Relaxed structures from a DFT study of Rh on Te's site in TeO2 (P41212)

They can include metastable forms and reference structures, such as a clean host or a free molecule. Learned potentials proposed many of the starting structures, and made any amorphous part.

A periodic cell (O32RhTe15, charge +2, atomic moments summing to 2.7 μB), relaxed in HSE06 with forces of up to 0.13 eV/Å left:
48
Lattice="-9.6885 0 0 0 -9.6885 0 -4.8443 -4.8443 7.7035" pbc="T T T"
Te -4.649 -9.537 0.008
Te -9.497 -4.746 0.012
Te -4.68 -4.666 0.032
O -8.302 -1.368 0.254
O -3.149 -6.016 0.528
O -3.174 -1.242 0.491
O -7.885 -6.052 0.587
O -8.985 -8.725 1.133
O -4.111 -8.451 1.441
O -8.96 -3.686 1.474
O -4.177 -3.621 1.49
Te -7.567 -2.222 1.82
Te -2.618 -7.072 1.983
Te -2.613 -2.276 1.969
Te -7.302 -7.041 2.061
O -11.062 -10.328 2.414
O -6.248 -10.302 2.431
O -11.056 -5.466 2.486
O -6.149 -5.604 2.683
O -8.654 -11.391 3.239
O -8.682 -6.698 3.264
O -3.762 -11.432 3.353
O -3.753 -6.564 3.411
Te -9.876 -9.755 3.728
Te -5.063 -9.861 3.824
Te -9.851 -5.014 3.847
Te -4.923 -4.934 3.977
O -6.54 -3.662 4.298
O -11.416 -8.54 4.355
O -6.494 -8.352 4.416
O -11.301 -3.533 4.354
O -5.628 -10.923 5.27
O -10.26 -10.825 5.266
O -10.436 -6.08 5.27
O -5.338 -5.795 5.647
Te -11.721 -12.049 5.744
Te -7.095 -12.34 5.771
Te -11.955 -7.447 5.79
Te -7.133 -7.469 5.93
O -13.176 -4.125 6.129
O -13.212 -9.05 6.322
O -8.387 -8.948 6.322
O -8.374 -4.211 6.281
O -5.93 -12.993 7.116
O -10.752 -12.743 7.17
O -10.807 -7.957 7.186
O -5.972 -8.051 7.277
Rh -14.284 -4.714 7.345

A periodic cell (O32RhTe15, charge +1, atomic moments summing to 1.8 μB), relaxed in HSE06 with forces of up to 0.19 eV/Å left:
48
Lattice="-9.6885 0 0 0 -9.6885 0 -4.8443 -4.8443 7.7035" pbc="T T T"
Te -4.655 -9.531 0
Te -9.513 -4.727 0.006
Te -4.68 -4.666 0.013
O -8.248 -1.332 0.303
O -7.94 -6.054 0.524
O -3.162 -6.026 0.537
O -3.186 -1.248 0.483
O -8.876 -8.664 1.268
O -4.113 -8.467 1.442
O -8.952 -3.685 1.471
O -4.182 -3.618 1.476
Te -7.551 -2.203 1.834
Te -7.48 -7.173 1.946
Te -2.616 -7.089 1.987
Te -2.614 -2.277 1.956
O -11.046 -10.324 2.377
O -6.226 -10.293 2.448
O -11.065 -5.461 2.476
O -6.216 -5.695 2.69
O -8.747 -6.744 3.246
O -8.654 -11.391 3.256
O -3.743 -11.424 3.345
O -3.749 -6.602 3.41
Te -9.863 -9.763 3.703
Te -5.043 -9.833 3.833
Te -9.843 -5.03 3.827
Te -5.008 -4.99 3.948
O -11.421 -8.518 4.344
O -6.567 -3.65 4.323
O -11.278 -3.535 4.324
O -6.486 -8.375 4.436
O -10.295 -10.818 5.241
O -5.586 -10.914 5.271
O -10.43 -6.061 5.273
O -5.392 -5.825 5.634
Te -11.744 -12.087 5.726
Te -7.052 -12.324 5.82
Te -11.962 -7.435 5.782
Te -7.104 -7.419 5.917
O -13.109 -4.175 6.155
O -13.233 -9.026 6.315
O -8.368 -8.933 6.335
O -8.341 -4.199 6.31
O -5.855 -12.917 7.157
O -10.739 -12.731 7.159
O -10.82 -7.959 7.179
O -5.973 -7.994 7.29
Rh -14.232 -4.671 7.4

A periodic cell (O32RhTe15, atomic moments summing to 0.9 μB), relaxed in HSE06 with forces of up to 0.10 eV/Å left:
48
Lattice="-9.6885 0 0 0 -9.6885 0 -4.8443 -4.8443 7.7035" pbc="T T T"
Te -9.504 -4.741 0.004
O -8.246 -1.299 0.339
O -7.98 -6.089 0.496
O -3.15 -6.032 0.531
O -3.158 -1.232 0.484
O -8.938 -8.589 1.359
O -4.104 -8.473 1.438
O -4.171 -3.604 1.442
O -8.93 -3.696 1.462
Te -7.545 -2.202 1.839
Te -7.538 -7.268 1.904
Te -2.594 -7.098 1.978
Te -2.606 -2.274 1.954
O -11.061 -10.342 2.417
O -6.234 -10.274 2.464
O -11.028 -5.475 2.455
O -6.198 -5.648 2.681
O -8.653 -11.411 3.264
O -3.772 -11.433 3.32
O -8.721 -6.738 3.269
O -3.71 -6.599 3.399
Te -9.87 -9.788 3.746
Te -5.034 -9.822 3.836
Te -9.815 -5.048 3.819
Te -5.005 -4.971 3.918
O -11.428 -8.502 4.345
O -11.281 -3.558 4.319
O -6.575 -3.63 4.333
O -6.461 -8.38 4.451
O -5.571 -10.907 5.273
O -10.323 -10.839 5.255
O -10.42 -6.063 5.272
O -5.393 -5.853 5.59
Te -11.823 -12.178 5.749
Te -7.057 -12.307 5.822
Te -11.97 -7.419 5.778
Te -7.058 -7.374 5.906
O -13.101 -4.164 6.124
O -13.237 -9.014 6.311
O -8.361 -8.911 6.334
O -8.348 -4.188 6.31
O -5.868 -12.9 7.158
O -10.747 -12.764 7.167
O -10.833 -7.957 7.175
O -5.961 -7.972 7.293
Rh -14.25 -14.341 7.425
Te -9.502 -14.375 7.701
Te -9.517 -9.508 7.695

A periodic cell (O32RhTe15, charge -1), relaxed in HSE06:
48
Lattice="-9.6885 0 0 0 -9.6885 0 -4.8443 -4.8443 7.7035" pbc="T T T"
Te -9.522 -4.714 0.01
O -8.037 -1.163 0.417
O -7.995 -6.028 0.52
O -3.137 -6.016 0.538
O -3.127 -1.174 0.451
O -4.138 -8.44 1.41
O -8.971 -3.61 1.423
O -4.122 -3.555 1.399
O -8.988 -8.436 1.52
Te -7.475 -2.207 1.848
Te -7.508 -7.2 1.925
Te -2.579 -7.128 1.948
Te -2.543 -2.23 1.884
O -10.906 -10.317 2.276
O -10.946 -5.54 2.431
O -6.136 -10.324 2.455
O -6.097 -5.565 2.561
O -8.565 -11.407 3.289
O -3.652 -11.366 3.289
O -8.56 -6.601 3.365
O -3.67 -6.6 3.378
Te -9.838 -9.827 3.776
Te -4.988 -9.831 3.852
Te -9.845 -5.004 3.85
Te -4.987 -4.991 3.93
O -11.443 -8.511 4.329
O -11.424 -3.695 4.332
O -6.512 -8.48 4.419
O -6.564 -3.712 4.408
O -10.395 -10.928 5.16
O -5.489 -10.971 5.253
O -10.389 -6.095 5.274
O -5.466 -6.041 5.45
Te -12.031 -12.343 5.777
Te -11.972 -7.42 5.76
Te -7.07 -7.38 5.828
Te -7.053 -12.315 5.853
O -13.262 -4.144 6.165
O -13.281 -8.984 6.296
O -8.393 -8.96 6.308
O -8.449 -4.131 6.282
O -10.864 -12.836 7.184
O -10.856 -7.98 7.166
O -5.999 -12.88 7.273
O -6.013 -7.969 7.258
Te -9.556 -14.367 7.694
Rh -14.319 -14.324 7.687
Te -9.513 -9.513 7.702

A periodic cell (O32RhTe15, charge -2, atomic moments summing to 0.9 μB), relaxed in HSE06 with forces of up to 0.19 eV/Å left:
48
Lattice="-9.6885 0 0 0 -9.6885 0 -4.8443 -4.8443 7.7035" pbc="T T T"
Rh -9.257 -9.255 0.007
Te -9.555 -4.683 0.02
Te -4.681 -4.678 0.006
O -3.1 -6.008 0.514
O -7.908 -1.056 0.456
O -3.105 -1.138 0.538
O -8.134 -6.058 0.613
O -4.152 -8.399 1.385
O -4.12 -3.573 1.4
O -8.994 -3.533 1.391
O -9.144 -8.404 1.829
Te -2.542 -7.149 1.898
Te -7.46 -2.163 1.867
Te -7.613 -7.241 1.993
Te -2.532 -2.221 1.952
O -10.841 -5.588 2.414
O -6.088 -5.566 2.413
O -11.048 -10.356 2.537
O -6.103 -10.321 2.453
O -8.56 -11.38 3.307
O -3.735 -11.435 3.321
O -3.614 -6.58 3.316
O -8.44 -6.512 3.53
Te -4.993 -5.017 3.808
Te -9.861 -9.835 3.908
Te -4.981 -9.825 3.862
Te -9.817 -4.97 3.859
O -11.357 -3.594 4.188
O -6.592 -8.583 4.399
O -11.429 -8.46 4.399
O -6.54 -3.718 4.409
O -5.51 -6.207 5.177
O -5.476 -10.951 5.266
O -10.409 -10.932 5.302
O -10.436 -5.996 5.301
Te -12.09 -12.451 5.723
Te -7.008 -12.305 5.848
Te -11.997 -7.384 5.814
Te -7.068 -7.373 5.761
O -13.254 -4.295 5.886
O -13.25 -8.993 6.329
O -8.422 -8.958 6.316
O -8.383 -4.145 6.325
O -10.909 -12.975 7.104
O -10.858 -7.944 7.201
O -5.989 -7.944 7.181
O -5.906 -12.754 7.263
Te -9.532 -14.394 7.697

A periodic cell (O32RhTe15, charge -3), relaxed in HSE06 with forces of up to 0.22 eV/Å left:
48
Lattice="-9.6885 0 0 0 -9.6885 0 -4.8443 -4.8443 7.7035" pbc="T T T"
Rh -9.046 -9.037 0.021
Te -4.719 -4.712 0.014
Te -9.622 -4.635 0.001
O -3.133 -6.045 0.515
O -7.861 -0.993 0.49
O -3.072 -1.172 0.578
O -8.221 -5.959 0.651
O -9.067 -3.444 1.343
O -4.147 -8.452 1.398
O -4.136 -3.593 1.389
Te -7.84 -7.385 1.84
O -9.436 -8.411 1.939
Te -2.533 -7.18 1.888
Te -7.477 -2.154 1.871
Te -2.532 -2.262 2
O -6.031 -5.606 2.32
O -6.1 -10.34 2.448
O -10.857 -5.599 2.391
O -11.099 -10.417 2.625
O -3.782 -11.476 3.328
O -8.555 -11.377 3.328
O -3.59 -6.61 3.319
O -8.473 -6.513 3.473
Te -4.999 -5.057 3.735
Te -9.806 -5.004 3.839
Te -4.985 -9.835 3.856
Te -9.904 -9.858 3.977
O -11.35 -3.624 4.192
O -6.63 -8.643 4.387
O -11.454 -8.454 4.401
O -6.53 -3.716 4.382
O -5.567 -6.256 5.084
O -5.483 -10.954 5.261
O -10.43 -6.023 5.296
O -10.461 -10.917 5.375
Te -7.108 -7.378 5.697
Te -12.161 -12.633 5.79
Te -6.989 -12.32 5.833
Te -12.021 -7.369 5.813
O -13.22 -4.525 5.821
O -13.308 -8.975 6.304
O -8.457 -8.971 6.33
O -8.292 -4.213 6.359
O -10.814 -13.052 7.055
O -6.032 -7.906 7.133
O -5.846 -12.698 7.233
O -10.905 -7.964 7.204
Te -9.485 -14.455 7.698

A periodic cell (O32RhTe15, charge -4, atomic moments summing to 0.9 μB), relaxed in HSE06 with forces of up to 0.15 eV/Å left:
48
Lattice="-9.6885 0 0 0 -9.6885 0 -4.8443 -4.8443 7.7035" pbc="T T T"
Rh -8.931 -8.916 0.04
Te -9.616 -4.667 0.004
Te -4.712 -4.707 0.011
O -3.139 -6.022 0.533
O -7.885 -1.223 0.485
O -3.057 -1.163 0.585
O -8.158 -5.867 0.664
O -4.147 -8.458 1.379
O -4.12 -3.573 1.376
O -9.135 -3.503 1.406
Te -7.826 -7.408 1.757
Te -2.514 -7.167 1.889
Te -7.483 -2.297 1.904
O -9.474 -8.322 1.954
Te -2.523 -2.256 2.01
O -5.964 -5.526 2.299
O -10.872 -5.597 2.395
O -6.137 -10.389 2.451
O -11.1 -10.404 2.643
O -3.79 -11.482 3.326
O -8.583 -11.413 3.322
O -3.586 -6.597 3.317
O -8.464 -6.468 3.47
Te -9.778 -5.013 3.831
Te -4.976 -5.022 3.75
Te -5.023 -9.865 3.85
Te -9.873 -9.831 3.965
O -11.325 -3.585 4.205
O -6.636 -8.64 4.386
O -11.441 -8.437 4.401
O -6.564 -3.735 4.386
O -5.559 -6.247 5.073
O -5.539 -10.98 5.253
O -10.438 -6.023 5.296
O -10.407 -10.842 5.4
Te -7.098 -7.371 5.696
Te -12.165 -12.636 5.835
Te -7.133 -12.318 5.8
Te -12.007 -7.349 5.819
O -13.124 -4.57 5.833
O -13.309 -8.973 6.32
O -8.429 -8.964 6.338
O -8.344 -4.282 6.299
O -10.731 -13.008 7.039
O -6.015 -7.896 7.125
O -6.063 -12.722 7.224
O -10.869 -7.973 7.181
Te -9.507 -14.463 7.696

A periodic cell (O32RhTe15, charge -5), relaxed in HSE06 with forces of up to 0.14 eV/Å left:
48
Lattice="-9.6885 0 0 0 -9.6885 0 -4.8443 -4.8443 7.7035" pbc="T T T"
O -7.589 -0.899 0.058
O -3.124 -6.018 0.547
O -8.243 -5.932 0.632
O -2.976 -1.118 0.594
O -4.183 -3.515 1.242
O -9.251 -3.413 1.342
O -4.131 -8.449 1.363
O -9.259 -8.378 1.694
Te -7.737 -1.767 1.788
Te -7.756 -7.26 1.91
Te -2.537 -7.133 1.922
Te -2.567 -2.308 1.971
O -6.198 -5.587 2.342
O -6.111 -10.152 2.37
O -10.919 -5.538 2.455
O -11.003 -10.653 2.733
O -3.842 -11.447 3.256
O -3.695 -6.576 3.276
O -8.514 -6.543 3.492
Te -5.102 -4.967 3.692
Te -4.985 -9.783 3.793
Te -9.848 -4.854 3.848
Te -9.722 -10.136 4.055
O -8.649 -11.715 4.155
O -11.428 -8.298 4.247
O -6.64 -8.54 4.314
O -11.291 -3.533 4.255
O -6.561 -3.71 4.407
O -5.64 -6.177 5.056
O -5.567 -10.893 5.164
O -10.436 -5.895 5.303
O -3.624 -4.543 5.519
O -10.634 -10.617 5.605
Te -12.006 -7.304 5.69
Te -7.158 -7.334 5.654
Te -7.051 -12.297 5.846
Te -12.273 -12.659 5.893
O -8.408 -9.042 6.249
O -13.318 -8.927 6.314
O -8.3 -4.255 6.337
O -10.762 -13.04 7.011
O -10.794 -7.945 6.995
O -5.774 -12.75 7.135
O -6.063 -7.871 7.062
Rh -13.809 -13.913 7.483
Te -9.654 -9.496 7.58
Te -9.501 -14.465 7.69
Te -14.499 -9.447 7.676

A periodic cell (O32RhTe15, charge -1, atomic moments summing to 1.9 μB), relaxed in HSE06 with forces of up to 0.16 eV/Å left:
48
Lattice="-9.6885 0 0 0 -9.6885 0 -4.8443 -4.8443 7.7035" pbc="T T T"
Te -9.553 -4.687 0.01
Te -4.689 -4.692 0.007
O -3.115 -6.023 0.511
O -3.152 -1.175 0.524
O -7.942 -1.038 0.455
O -8.119 -6.089 0.614
O -4.162 -8.415 1.402
O -4.141 -3.603 1.422
O -8.989 -3.535 1.377
O -9.111 -8.482 1.766
Te -2.56 -7.149 1.91
Te -2.567 -2.252 1.943
Te -7.468 -2.165 1.857
Te -7.545 -7.212 2.007
O -6.115 -10.335 2.437
O -10.871 -5.588 2.415
O -6.135 -5.588 2.444
O -11.066 -10.362 2.498
O -8.581 -11.376 3.287
O -3.737 -11.443 3.329
O -3.642 -6.59 3.323
O -8.488 -6.563 3.503
Te -9.87 -9.831 3.836
Te -4.998 -9.827 3.848
Te -5.01 -5.039 3.833
Te -9.827 -4.992 3.851
O -11.391 -3.612 4.196
O -6.615 -8.583 4.371
O -11.425 -8.474 4.387
O -6.529 -3.716 4.424
O -10.435 -10.959 5.248
O -5.53 -6.22 5.196
O -5.492 -10.945 5.262
O -10.44 -6.006 5.298
Te -11.985 -12.309 5.678
Te -11.99 -7.407 5.811
Te -7.09 -7.405 5.763
Te -6.994 -12.297 5.859
O -13.308 -4.256 5.949
O -13.234 -9.016 6.323
O -8.436 -8.991 6.303
O -8.341 -4.148 6.352
O -10.899 -12.929 7.074
O -6 -7.984 7.172
O -10.853 -7.947 7.206
O -5.834 -12.732 7.258
Te -9.517 -14.397 7.697
Rh -14.013 -14.026 7.664

A periodic cell (O32RhTe15, atomic moments summing to 2.8 μB), relaxed in HSE06 with forces of up to 0.10 eV/Å left:
48
Lattice="-9.6885 0 0 0 -9.6885 0 -4.8443 -4.8443 7.7035" pbc="T T T"
Te -4.668 -9.558 0.005
O -8.043 -1.033 0.434
O -3.103 -6.025 0.497
O -3.164 -1.177 0.529
O -8.083 -6.085 0.621
O -4.164 -8.406 1.402
O -4.141 -3.613 1.421
O -8.996 -3.522 1.367
O -9.098 -8.53 1.73
Te -2.569 -7.136 1.913
Te -2.583 -2.265 1.945
Te -7.495 -2.172 1.856
Te -7.405 -7.09 2.044
O -6.14 -10.348 2.429
O -10.883 -5.583 2.421
O -11.089 -10.37 2.516
O -6.119 -5.568 2.452
O -3.758 -11.471 3.335
O -8.589 -11.383 3.29
O -3.657 -6.576 3.325
O -8.473 -6.554 3.489
Te -5.011 -9.86 3.847
Te -9.881 -9.821 3.824
Te -9.837 -4.982 3.85
Te -4.976 -5.027 3.879
O -11.388 -3.602 4.21
O -6.603 -8.564 4.358
O -11.41 -8.474 4.375
O -6.532 -3.72 4.401
O -5.529 -6.203 5.211
O -5.512 -10.96 5.282
O -10.41 -10.945 5.263
O -10.437 -6.011 5.291
Te -11.939 -12.253 5.674
Te -11.975 -7.405 5.798
Te -7.1 -7.42 5.764
Te -7.013 -12.337 5.852
O -13.335 -4.237 5.968
O -13.226 -9.015 6.309
O -8.431 -8.992 6.283
O -8.351 -4.16 6.338
O -10.911 -12.921 7.086
O -5.998 -8.002 7.168
O -10.845 -7.938 7.2
O -5.863 -12.89 7.26
Rh -13.991 -14.001 7.701
Te -14.395 -9.515 7.692
Te -9.525 -9.531 7.696

A periodic cell (O32RhTe15, charge +4, atomic moments summing to 2.7 μB), relaxed in DD-RSH-CAM with forces of up to 0.17 eV/Å left:
48
Lattice="-9.6885 0 0 0 -9.6885 0 -4.8443 -4.8443 7.7035" pbc="T T T"
O -7.835 -5.908 0.546
O -3.05 -5.642 0.509
O -2.909 -0.922 0.483
O -1.601 -8.067 0.643
O -8.388 -1.077 0.827
Rh -9.86 -9.44 0.858
O -4.134 -8.127 1.169
O -4.194 -3.293 1.308
O -8.991 -3.578 1.447
Te -2.655 -6.969 1.67
Te -2.647 -2.215 1.796
O -8.95 -8.357 1.905
Te -7.126 -6.845 1.945
Te -7.439 -2.249 1.862
O -6.148 -10.356 2.32
O -10.766 -6.045 2.33
O -5.809 -5.475 2.392
O -10.638 -10.266 2.478
O -3.589 -11.245 3.237
O -3.467 -6.72 3.284
O -8.224 -6.35 3.371
O -8.153 -11.717 3.686
Te -5.07 -9.822 3.728
Te -9.845 -5.185 3.767
Te -4.881 -5.052 3.974
Te -9.858 -9.686 4.087
O -6.647 -8.659 4.387
O -11.56 -3.915 4.403
O -6.43 -3.923 4.423
O -11.416 -8.677 4.458
O -5.613 -11.1 4.987
O -5.384 -6.365 5.137
O -10.297 -6.344 5.117
O -10.398 -11.102 5.194
Te -7.218 -12.2 5.313
Te -11.864 -12.281 5.635
Te -11.983 -7.404 5.745
Te -7.028 -7.439 5.728
O -8.533 -4.101 6.02
O -8.594 -8.888 6.214
O -13.247 -8.908 6.28
O -4.447 -13.764 6.95
O -10.953 -12.966 7.089
O -6.027 -8.053 7.177
O -10.939 -7.853 7.211
Te -9.433 -14.283 7.555
Te -14.327 -9.465 7.687
Te -9.59 -9.343 7.695

A periodic cell (O32RhTe15, charge +3, atomic moments summing to 1.8 μB), relaxed in DD-RSH-CAM with forces of up to 0.19 eV/Å left:
48
Lattice="-9.6885 0 0 0 -9.6885 0 -4.8443 -4.8443 7.7035" pbc="T T T"
O -3.08 -5.701 0.491
O -2.992 -0.973 0.477
O -8.003 -6.024 0.594
O -1.552 -8.036 0.658
Rh -9.784 -9.397 0.825
O -8.285 -1.011 0.825
O -4.092 -8.186 1.222
O -4.199 -3.352 1.341
O -8.937 -3.559 1.409
Te -2.628 -6.984 1.686
Te -7.404 -2.233 1.842
Te -2.652 -2.233 1.792
Te -7.346 -7.058 1.97
O -9.005 -8.331 2.101
O -6.073 -10.35 2.32
O -10.817 -5.912 2.339
O -10.61 -10.296 2.414
O -5.888 -5.594 2.373
O -3.557 -11.25 3.249
O -3.461 -6.722 3.291
O -8.256 -6.372 3.453
O -8.145 -11.654 3.65
Te -5.037 -9.813 3.748
Te -9.852 -5.164 3.794
Te -4.946 -5.089 3.875
Te -9.837 -9.636 3.984
O -6.631 -8.666 4.399
O -11.419 -8.639 4.378
O -11.536 -3.884 4.415
O -6.481 -3.901 4.351
O -5.593 -11.109 4.986
O -10.402 -11.049 5.138
O -10.354 -6.312 5.139
O -5.398 -6.345 5.136
Te -7.224 -12.184 5.277
Te -11.837 -12.225 5.626
Te -11.996 -7.433 5.728
Te -7.017 -7.427 5.736
O -8.5 -4.099 6.067
O -13.223 -8.991 6.28
O -8.562 -8.88 6.254
O -14.037 -13.658 6.982
O -10.9 -12.866 7.09
O -5.996 -8.019 7.17
O -10.94 -7.88 7.186
Te -9.45 -14.269 7.572
Te -14.323 -9.494 7.7
Te -9.586 -9.381 7.693

A periodic cell (O32RhTe15, charge +2, atomic moments summing to 2.7 μB), relaxed in DD-RSH-CAM with forces of up to 0.36 eV/Å left:
48
Lattice="-9.6885 0 0 0 -9.6885 0 -4.8443 -4.8443 7.7035" pbc="T T T"
Te -4.629 -9.516 0.006
Te -9.476 -4.73 0.02
Te -4.669 -4.66 0.028
O -8.276 -1.335 0.293
O -3.178 -1.204 0.519
O -7.884 -6.016 0.619
O -3.147 -5.973 0.567
O -9.022 -8.728 1.169
O -4.107 -8.411 1.401
O -4.182 -3.592 1.447
O -8.986 -3.664 1.464
Te -7.6 -2.21 1.813
Te -2.637 -7.053 1.984
Te -2.648 -2.26 1.963
Te -7.318 -7.014 2.062
O -11.107 -10.343 2.462
O -6.262 -10.317 2.456
O -11.073 -5.48 2.521
O -6.167 -5.595 2.701
O -8.683 -11.361 3.207
O -3.8 -11.438 3.32
O -8.675 -6.67 3.259
O -3.794 -6.551 3.368
Te -9.894 -9.752 3.705
Te -5.081 -9.888 3.818
Te -9.866 -5.031 3.848
Te -4.941 -4.948 3.97
O -6.534 -3.7 4.332
O -11.422 -8.562 4.378
O -6.499 -8.395 4.437
O -11.289 -3.538 4.373
O -5.629 -10.958 5.239
O -10.236 -10.82 5.237
O -10.436 -6.103 5.24
O -5.318 -5.815 5.618
Te -11.648 -12.03 5.722
Te -7.073 -12.368 5.774
Te -11.928 -7.466 5.794
Te -7.125 -7.519 5.931
O -13.178 -4.139 6.19
O -8.353 -8.975 6.348
O -8.358 -4.207 6.3
O -13.169 -9.04 6.375
O -5.92 -12.997 7.101
O -10.718 -12.73 7.138
O -10.755 -7.97 7.14
O -5.942 -8.058 7.243
Rh -4.633 -4.745 7.301

A periodic cell (O32RhTe15, charge +1, atomic moments summing to 1.7 μB), relaxed in DD-RSH-CAM with forces of up to 0.13 eV/Å left:
48
Lattice="-9.6885 0 0 0 -9.6885 0 -4.8443 -4.8443 7.7035" pbc="T T T"
Te -4.656 -9.506 0.003
Te -9.468 -4.732 0.023
O -8.149 -1.323 0.31
O -3.178 -1.193 0.504
O -7.867 -5.98 0.606
O -3.164 -5.974 0.579
O -8.938 -8.672 1.201
O -4.107 -8.421 1.401
O -4.171 -3.563 1.407
O -9.001 -3.647 1.457
Te -7.574 -2.218 1.827
Te -2.646 -2.256 1.937
Te -2.634 -7.059 1.988
Te -7.348 -7.039 2.033
O -11.08 -10.331 2.42
O -6.245 -10.315 2.462
O -11.081 -5.47 2.52
O -6.194 -5.628 2.729
O -8.679 -11.366 3.211
O -8.716 -6.682 3.215
O -3.782 -11.422 3.3
O -3.774 -6.58 3.381
Te -9.894 -9.776 3.713
Te -5.068 -9.886 3.824
Te -9.866 -5.022 3.843
Te -4.973 -4.96 3.992
O -11.431 -8.55 4.37
O -6.489 -8.398 4.434
O -6.563 -3.716 4.368
O -11.281 -3.561 4.376
O -5.601 -10.969 5.23
O -10.31 -10.847 5.22
O -10.439 -6.09 5.239
O -5.354 -5.86 5.603
Te -11.727 -12.096 5.743
Te -7.068 -12.362 5.81
Te -11.943 -7.455 5.785
Te -7.091 -7.48 5.913
O -13.147 -4.164 6.189
O -8.335 -8.962 6.339
O -8.39 -4.193 6.299
O -13.183 -9.028 6.369
O -5.938 -12.972 7.132
O -10.705 -12.709 7.146
O -10.761 -7.967 7.122
O -5.944 -8.053 7.241
Rh -4.661 -4.775 7.388
Te -9.504 -9.491 7.702

A periodic cell (O32RhTe15, atomic moments summing to 0.9 μB), relaxed in DD-RSH-CAM with forces of up to 0.19 eV/Å left:
48
Lattice="-9.6885 0 0 0 -9.6885 0 -4.8443 -4.8443 7.7035" pbc="T T T"
Te -4.639 -9.5 0.001
Te -9.49 -4.731 0.004
Te -4.651 -4.644 0.008
O -8.145 -1.264 0.358
O -7.999 -6.065 0.531
O -3.17 -1.191 0.51
O -3.164 -5.969 0.592
O -8.996 -8.565 1.364
O -4.086 -8.43 1.403
O -8.944 -3.668 1.426
O -4.185 -3.55 1.42
Te -7.549 -2.2 1.829
Te -7.606 -7.299 1.874
Te -2.644 -2.265 1.94
Te -2.607 -7.065 1.986
O -11.067 -10.349 2.429
O -6.237 -10.295 2.479
O -11.044 -5.464 2.483
O -6.199 -5.702 2.731
O -8.673 -11.376 3.214
O -8.762 -6.741 3.229
O -3.774 -11.411 3.294
O -3.702 -6.593 3.4
Te -9.865 -9.775 3.696
Te -5.06 -9.851 3.838
Te -9.815 -5.081 3.811
Te -5.039 -5 3.939
O -11.245 -3.565 4.347
O -11.421 -8.553 4.368
O -6.584 -3.68 4.362
O -6.476 -8.437 4.474
O -5.576 -10.96 5.232
O -10.288 -10.844 5.21
O -10.437 -6.101 5.224
O -5.401 -5.878 5.592
Te -11.711 -12.114 5.711
Te -7.055 -12.332 5.814
Te -11.951 -7.451 5.769
Te -7.043 -7.409 5.896
O -13.112 -4.126 6.245
O -13.21 -9.027 6.339
O -8.354 -4.194 6.315
O -8.324 -8.91 6.387
O -5.921 -12.909 7.146
O -10.686 -12.712 7.124
O -10.797 -7.971 7.126
O -5.934 -7.97 7.256
Rh -14.32 -14.378 7.47

A periodic cell (O32RhTe15, charge -1), relaxed in DD-RSH-CAM with forces of up to 0.13 eV/Å left:
48
Lattice="-9.6885 0 0 0 -9.6885 0 -4.8443 -4.8443 7.7035" pbc="T T T"
Te -9.501 -4.694 0.013
O -8.04 -1.132 0.466
O -3.118 -1.134 0.489
O -7.996 -5.982 0.57
O -3.139 -5.977 0.573
O -4.141 -8.405 1.375
O -8.982 -3.571 1.392
O -4.126 -3.522 1.36
O -9 -8.379 1.505
Te -7.536 -7.18 1.929
Te -2.595 -7.104 1.945
Te -7.493 -2.192 1.856
Te -2.564 -2.211 1.888
O -10.933 -10.329 2.321
O -6.155 -10.335 2.481
O -10.964 -5.551 2.456
O -6.105 -5.571 2.583
O -8.591 -11.39 3.261
O -3.674 -11.367 3.269
O -8.57 -6.58 3.351
O -3.679 -6.6 3.356
Te -9.865 -9.847 3.787
Te -5.006 -9.857 3.853
Te -9.867 -5.023 3.852
Te -4.999 -5.017 3.926
O -11.45 -8.534 4.352
O -6.51 -8.519 4.441
O -11.421 -3.719 4.355
O -6.547 -3.743 4.439
O -10.4 -10.955 5.137
O -5.493 -11.003 5.221
O -10.404 -6.123 5.241
O -5.473 -6.08 5.399
Te -12.022 -12.376 5.778
Te -7.036 -12.337 5.846
Te -11.957 -7.443 5.756
Te -7.053 -7.41 5.816
O -13.222 -4.15 6.198
O -13.259 -8.989 6.321
O -8.378 -8.963 6.325
O -8.417 -4.136 6.306
O -10.836 -12.847 7.144
O -10.836 -7.988 7.131
O -5.976 -12.882 7.236
O -5.988 -7.975 7.217
Rh -14.294 -14.292 7.7
Te -9.534 -14.345 7.692
Te -9.499 -9.496 7.699

A periodic cell (O32RhTe15, charge -2, atomic moments summing to 0.9 μB), relaxed in DD-RSH-CAM with forces of up to 0.11 eV/Å left:
48
Lattice="-9.6885 0 0 0 -9.6885 0 -4.8443 -4.8443 7.7035" pbc="T T T"
Rh -9.297 -9.292 0.016
Te -9.536 -4.673 0.018
Te -4.655 -4.656 0.006
O -7.934 -1.062 0.488
O -8.146 -6.026 0.647
O -3.093 -5.969 0.56
O -3.078 -1.1 0.558
O -4.148 -8.371 1.352
O -8.99 -3.522 1.362
O -4.111 -3.526 1.358
O -9.139 -8.352 1.807
Te -2.555 -7.125 1.909
Te -7.486 -2.161 1.877
Te -2.541 -2.19 1.948
Te -7.645 -7.224 1.995
O -10.85 -5.604 2.442
O -6.078 -5.537 2.436
O -11.053 -10.346 2.543
O -6.142 -10.334 2.485
O -8.603 -11.371 3.27
O -3.744 -11.411 3.289
O -3.625 -6.572 3.304
O -8.438 -6.49 3.519
Te -5 -5.022 3.813
Te -9.874 -9.843 3.906
Te -5.011 -9.849 3.861
Te -9.836 -4.991 3.865
O -11.351 -3.612 4.212
O -6.585 -8.59 4.423
O -11.44 -8.48 4.406
O -6.525 -3.752 4.449
O -5.494 -10.989 5.231
O -5.514 -6.21 5.163
O -10.395 -10.929 5.275
O -10.458 -6.024 5.271
Te -12.079 -12.497 5.733
Te -7.007 -12.331 5.844
Te -11.986 -7.414 5.806
Te -7.046 -7.387 5.767
O -13.211 -4.3 5.928
O -13.236 -9.008 6.346
O -8.392 -8.956 6.338
O -8.374 -4.152 6.338
O -10.873 -12.992 7.077
O -5.956 -7.94 7.15
O -5.914 -12.777 7.239
O -10.839 -7.964 7.157
Te -9.51 -14.376 7.701
